compound; space group; method; mean atomic volume [A^3/atom]; measured
Hf3N4; I4/mmm; r2SCAN meta-GGA; 13; Hf3N4 (I-43d): volume 10.75 Å³/atom (diffraction)
RbFe12Co14Ga4; Cmcm; r2SCAN meta-GGA; 14; -
hexagonal Pt2Si; -; r2SCAN meta-GGA; 15; Pt2Si (I4/mmm): volume 15.49 Å³/atom (diffraction)
TiGa2O5; Pnma; r2SCAN meta-GGA; 12; -
La2Pa; I4/mmm; r2SCAN+rVV10; 31; -
Ti2PtMgLi2O8; P43212; r2SCAN meta-GGA; 11; -
Mg2Cd3SiO12P2; I41/acd; r2SCAN+rVV10; 11; -
Cd6Hg26PbSe32; P-43m; r2SCAN+rVV10; 29; -
AgY2LiTe4; P21; r2SCAN+rVV10; 30; -
Lu8Zr7N6; P-31m; r2SCAN meta-GGA; 18; -
B2 TiRu; Pm-3m; r2SCAN meta-GGA; 14; volume 14.42 Å³/atom (diffraction)
TiMn2Sr6Ge3O18; P3m1; r2SCAN meta-GGA; 11; -
Ca20Si8O42C3; P1; r2SCAN meta-GGA; 13; -
GaCsTeS; Cc; r2SCAN meta-GGA; 37; -
Al6Sc4MgO16; Cm; r2SCAN meta-GGA; 11; -
Sc7HfV7O32C; Fmm2; r2SCAN meta-GGA; 11; -
Mg4SbTe2Br; I-42m; r2SCAN+rVV10; 33; -
YCaGe2; Cmcm; r2SCAN meta-GGA; 26; -
Ni6Si2B; P-62m; r2SCAN meta-GGA; 10; volume 10.38 Å³/atom (diffraction)
Ca4Nb2O9; P-3c1; r2SCAN meta-GGA; 13; -
Zn2ScTi2TaO10; Pbcm; r2SCAN meta-GGA; 12; -
MnAg2TeO6; R3; r2SCAN+U+rVV10; 13; -
PbSiTeO6; P312; r2SCAN meta-GGA; 13; -
YSi; Fm-3m; r2SCAN+rVV10; 25; -
TaNa3O4; P4122; r2SCAN meta-GGA; 12; -
Na6O9Se2; Fm-3m; r2SCAN meta-GGA; 14; -
RaBa23Bi15O64N; R3m; r2SCAN meta-GGA; 18; -
Cu3Ga3Si5P8S4; I-4; HSE06 hybrid DFT; 19; -
GeSi2Te4SeS; I212121; r2SCAN+rVV10; 30; -
Al2PbO4; P1; r2SCAN meta-GGA; 15; volume 14.14 Å³/atom (diffraction)
AgBOS; P21; r2SCAN+rVV10; 16; -
Ga2Ge2O7; P-1; r2SCAN meta-GGA; 10; -